First-principles data

Formula; Symmetry; Functional; Calculated band gap E_g [eV]; experimental value
monoclinic NaSbS₂; -; HSE06; 1.6; optical gap = 1.73 eV (at room temperature, by diffuse reflectance, on a powder)
Y₂LuLaO₆; #146; HSE06; 5.8; -
KThF5; P212121; r²SCAN; 6.9; -
Bi₂Pb₂Ba₃O₁₂; #123; r²SCAN; 0.0; -
Ta₂AcLaO₈; #82; HSE06; 6.5; -
Zn₂Sr₂NaN₃; #139; r²SCAN; 0.0; -
BeZn₂MgTe₄; #121; r2SCAN+rVV10; 2.3; -
ThCuTlTeSe₂; #63; HSE06; 2.0; -
Ba2H3PO3(HPO3)2; P1; HSE06; 7.5; -
rhombohedral RbGeI₃; #160; HSE06; 1.0; -
Cs2PtTe2; Immm; HSE06; 1.7; -
Be₂ZnO₃; #9; r2SCANh; 5.3; -
Ag₃BaRa₂P₃; #189; HSE06; 0.6; -
TiNbCu; P4/nmm; r²SCAN; 0.0; -
CaScMoO4; Imma; HSE06; 2.8; -
β-ZrBaF₆; -; HSE06; 8.7; -